{"formula": "Y3IrRhPtZn3", "sg": "P3, No. 143", "case": "neutral Rh(i), 27-atom cell", "xc": "r2SCAN", "density of states within about 0.4 eV of the Fermi level [states/eV per atom]": 0.483}
{"formula": "Ta2VFe3", "sg": "R-3m, No. 166", "case": "neutral vanadium antisite on the iron site, 24-atom cell, from the pure elements", "xc": "PBEsol", "defect formation energy [eV]": 0.34}
{"formula": "LaZn3N3", "sg": "P63/mmc, No. 194", "case": "Ga(Zn) (4-fold site), 1 in 18", "xc": "MACE-MPA-0 (machine-learned potential)", "substitution energy [eV]": -0.21}
{"formula": "SrY2Te4", "sg": "P2/m", "case": "neutral Y vacancy (site 1 of 2), 28-atom cell", "xc": "DSH", "remark": "doubtful", "net spin moment of the cell [μB]": 1, "largest spin moment on one atom [μB]": 0.143}
{"formula": "Ga2AlN3", "sg": "P31m", "xc": "DD-r²SCANH", "calculated widest gap near the Fermi level [eV]": 4.600, "calculated gap between filled and empty levels [eV]": 4.600, "observed": "Ga2AlN3 (alloy, P63mc): band gap 4.09 eV (film, photoluminescence peak)"}
{"formula": "BaPdAs", "case": "(11-20)-cut slab, about 9 Å thick, with Pt for the outermost Pd", "xc": "HSE06", "work function [eV]": 3.43}
{"formula": "Sr6IrRh", "sg": "Amm2, No. 38", "case": "neutral V(Sr) (site 1 of 4), 24-atom cell, from the pure elements", "xc": "r²SCAN+D3(BJ)", "defect formation energy [eV]": 1.98}
{"formula": "Rb2CdPb", "sg": "Cmcm, No. 63", "case": "In(Pb), 1 in 8", "xc": "TASK", "remark": "doubtful: the result may have an error that comes from the set-up or the analysis", "largest spin moment on one atom [μB]": 0.181}
{"formula": "Ta3WRu2", "sg": "P4/mmm, No. 123", "case": "neutral Ru(Ta) (14-fold site), 24-atom cell, from the pure elements", "xc": "r²SCAN+D3(BJ)", "defect formation energy [eV]": 1.30}
{"formula": "ZnFePO5", "sg": "P-1", "case": "neutral O vacancy (site 4 of 5), 32-atom cell, from the pure elements", "xc": "r2SCAN", "defect formation energy [eV]": 4.44}
{"formula": "YHg3(10-10) surface", "sg": "P63/mmc, No. 194", "case": "11.3 Å film", "xc": "PBEsol", "surface energy [J/m²]": 0.92}
{"formula": "YbRu2Ge2(100) surface", "sg": "I4/mmm, No. 139", "case": "10.5 Å film", "xc": "r²SCAN+SOC", "remark": "doubtful", "work function [eV]": 4.35}